Simulation summary

crystal & space group & functional & atomic volume [Å³/atom] & experiment \\
\hline
clinopyroxene magnesium metagermanate & - & MACE-MPA-0 (machine-learned potential) & 11.3 & volume 10.88 Å³/atom (293 K, diffraction) \\
cubic ordered Sn$_{0.375}$Si$_{0.125}$Ge$_{0.5}$ & P$\bar{4}$3m, cubic & revPBE & 29.0 & - \\